Simulation summary

Compound	Space group	Case	measured	Theory	Remark	Result
GaAl3P2As2	P3m1	neutral As-on-P antisite (next to 4 Al), 32-atom cell, from the pure elements	-	PET-OMat-S (machine-learned potential)	-	E_f 0.28 eV
VRh	P4/mmm	(101) surface, 4.3 Å film	-	PBEsol+DMFT	-	calculated E_g 0.00 eV
Ti2Bi	I4/mmm	Sn-on-Bi substitution (SnBi), 1 out of 10	-	r²SCAN+SOC	-	density of states N(E) averaged over approximately E_F ± 0.4 eV 1.138 states/eV per atom
RhPtSi	F-43m	neutral Pt-on-Rh antisite (PtRh), 48-atom host supercell	-	GGA-PBEsol	-	density of states N(E) averaged over approximately E_F ± 0.4 eV 0.302 states/eV per atom
Mg2Rh3In	Cmmm	neutral Mg-on-Rh antisite (MgRh) (next to 2 In and 6 Mg), 54-atom host supercell	-	HSE	-	density of states N(E) averaged over approximately E_F ± 0.4 eV 0.283 states/eV per atom
Ca2MgO3	Immm	(001) surface, 14.6 Å film	-	HSEsol	-	calculated E_g 3.23 eV
Y4Cu2ZnGa	R-3m	neutral Ga-on-Y antisite (GaY) (next to 4 Cu, 1 Ga and 3 Zn), 32-atom host supercell	-	r²SCAN	-	average outward displacement of the defect's nearest neighbors 0.006 Å; maximum host-atom displacement Δr_max 0.285 Å
AgTlSn2Cl6	P1	neutral Sn vacancy (VSn) (6-fold site), 30-atom cell, chemical potentials of the pure elements	-	PET-OMAD-S (machine-learned potential)	-	E_f 1.57 eV
KNaTeBr6	P312	neutral Ar interstitial (Ar_i), 27-atom host supercell	-	HISS	-	calculated maximum bandgap in the neighbourhood of the Fermi energy 3.431 eV; calculated highest occupied to lowest unoccupied eigenvalue gap 3.431 eV
LaNiCuGa	R3m	(11-20) facet, 6.3 Å thick film	-	GGA-PBEsol	-	density of states N(E) averaged over approximately E_F ± 0.2 eV 0.835 states/eV per atom
TiSiO4	P6_3mc	-	-	mTASK	-	electron band mass 3.00 mₑ
Mg2GeO4	Pbam	(010) surface, 18.0 Å film	-	HISS	-	ionization potential 8.30 eV
layered Li2Ti3O7	-	In-on-Ti substitution (InTi) (site 3 of 3), 1 out of 12	-	r²SCAN	-	total magnetic moment per cell 1 μB; largest single-site spin moment (m_max) 0.697 μB
Fe2Al	-	(0001) film, about 10 Å thick ({111} on the underlying cubic axes), with Cr for the outermost Fe	-	GGA-PBEsol	-	E_vac − E_F 3.62 eV
Hf4Zr4CN	C2/m	-	-	BEEF-vdW	-	formation energy -0.56 eV atom⁻¹
ordered In0.375Ga0.625Se0.75S0.25	P3m1	neutral In vacancy (VIn) (site 1 of 3), 48-atom cell, chemical potentials of the pure elements	-	PET-OMat-S+D3(BJ) (machine-learned potential)	-	E_f 1.94 eV
Hf2TaGe6	C222	(001) facet, 20.7 Å thick film	-	HSE	-	calculated E_g 0.00 eV
LaAg3Zn2	P6_3/mmc	-	-	r²SCAN	-	lattice constant a 4.564 Å; lattice parameter c 13.49 Å; density 8.098 g cm⁻³; ⟨d_NN⟩ 2.791 Å; shortest interatomic distance 2.642 Å
Ti2W3	-	(0001) film, about 9 Å thick ({111} on the underlying cubic axes), with Al for the outermost Ti	-	v2-sregTM	-	density of states N(E) averaged over approximately E_F ± 0.2 eV 1.045 states/eV per atom
Cd2P3I	C2/c	(010) surface, 13.9 Å film	bulk Cd2P3I (Cc): band gap = 1.83 eV	HSEsol	-	calculated min. direct gap 0.861 eV
PtPd4Ag4	I4/mmm	-	-	GGA-PBEsol	-	atomic volume 15.4 A^3/atom
HfZrSn	Pnma	neutral Sn vacancy (VSn), 24-atom cell, chemical potentials of the pure elements	-	r²SCAN+SOC	doubtful: it includes the strain energy of another functional's geometry	E_f 3.74 eV
Li2BrI	I-42d	(110) surface, 10.7 Å film	-	HSE	-	ionization potential 7.35 eV
Rh5NiAl4	P4/mmm	-	-	r²SCAN	-	atomic volume 13.1 A^3/atom